orthorhombic Cs2 K1 P1 [#59] by DFT-HSE06 => calculated E_gap 1.1 eV
tetragonal B2 Ba1 N4 Sr2 [#139] by r2SCAN+rVV10 => volume 17 Å³/atom
LiCoF4 [Cc] by DFT-r2SCAN => maximum atomic magnetic moment μ_max 3.01 μ_B, μ_0M 0.00 T, energy gain of the FM state over the most stable alternative spin configuration -40.3 meV per magnetic atom; vs experiment: LiCoF4 (P21/c): ordered moment 3.62 μB (for Co, at 2 K, by neutron diffraction, on a powder)
cubic Al4 As1 P3 [#215] by HSEsol => volume 21 Å³/atom
Be2(BO3)(OH) [Pbca] by r2SCAN+rVV10 => volume 8 Å³/atom; vs experiment: volume 8.27 Å³/atom (diffraction)
Co3CrI8 [C2/c] by r2SCAN+U+rVV10 => E_f -0.3 eV/atom
orthorhombic Mn1 O5 V2 [#63] by DFT-PBE => maximum atomic magnetic moment μ_max 3.84 μ_B, μ_0M 0.00 T, energy gain of the FM state over the most stable alternative spin configuration -30 meV per magnetic atom
K2LiLaP2 [P-4m2] by DFT-r2SCAN => net spin moment 0.0 μB/atom